Computed values

InP by RPBE -> energy of formation -0.2 eV/atom; vs measured: formation enthalpy -88.7 kJ/mol, or -0.46 eV/atom (298 K)
WO3 (space group Pm-3m), -1% biaxial strain in the (001) plane by PET-OMAD-S (machine-learned potential) -> volume 14 Å³/atom; vs measured: unstrained WO3 (P21/c): volume 13.24 Å³/atom (diffraction)
HfVSe4 (space group Pc), (001)-plane biaxial strain: +1.5% by DFT-PBEsol -> density of states within about 0.4 eV of the Fermi level 0.446 states/eV per atom, spin polarisation near the Fermi level 70.18 %, largest spin moment on one atom 1.354 μB, energy relative to the unstrained cell 3.883 meV/atom, mean in-plane stress, positive in tension 1.931 GPa
CsBSe3 (space group P21/c), uniaxial strain ∥ [010]: -1% by DFT-PBEsol (remark: doubtful: the differences between the cells may be largely numerical noise or rounding) -> mean electron mass 1.08 m_e